{"compound": "Mg4Cu3Ga", "space_group": "P4/mmm", "method": "SevenNet-l3i5 (machine-learned potential)", "formation energy [eV per atom]": -0.11}
{"compound": "MnFeAl3", "space_group": "Cmcm", "method": "AM05", "remark": "doubtful: it includes the strain energy of another functional's geometry", "formation energy [eV per atom]": -0.28}
{"compound": "Sr2CaSb2", "space_group": "Cmc2_1", "method": "DFT (PBEsol)", "incompressibility [GPa]": 23}
{"compound": "Pt3SSe2Te3", "space_group": "P3m1", "system": "+2% uniaxial deformation along [1-100]", "method": "HSE06+D3(BJ)", "remark": "doubtful", "DOS within ~0.2 eV of EF [states/eV per atom]": 0.245}
{"compound": "Au2HgSiTe4", "space_group": "I-42m", "method": "DFT (r2SCAN)", "lattice parameter along the a axis [Å]": 6.354, "lattice constant c [Å]": 12.27, "mass per unit volume [g/cm³]": 7.597, "average distance from each atom to its closest neighbor [Å]": 2.644}
{"compound": "MnVCo6Si4", "space_group": "C2/m", "method": "DFT (PBEsol)", "incompressibility [GPa]": 228}
{"compound": "CsRbK2ZnSb2", "space_group": "R3m", "system": "on the lattice of CsRbK2ZnAs2", "method": "DFT (PBEsol)", "computed Eg (direct) [eV]": 1.265}
{"compound": "TiSn3Se8", "space_group": "P2/m", "system": "+1.2% uniaxial deformation along [100]", "method": "rev-vdW-DF2", "computed energy band gap [eV]": 0.00}
{"compound": "2H delafossite AgAlO2", "method": "LDA (VWN)", "relative energy vs. the R-3m polymorph [meV atom⁻¹]": 0.00}
{"compound": "In2GaTeSe2", "space_group": "P3m1", "system": "+0.8% uniaxial strain along [11-20]", "method": "rVV10", "lowest optical-branch frequency at the BZ center (negative for an imaginary mode) [cm-1]": 14.19}
{"compound": "PtS", "space_group": "P4_2/m", "system": "-3% uniaxial deformation along [110]", "method": "DFT (PBEsol)", "V/N [Å³ per atom]": 16.7, "observed": "unstrained PtS (P42/mmc): volume = 18.36 Å³/atom (diffraction)"}
{"compound": "In2GaAsP2", "space_group": "I-4m2", "method": "DFT (r2SCAN)", "remark": "without LO-TO splitting", "highest optical phonon frequency at Γ [cm-1]": 335}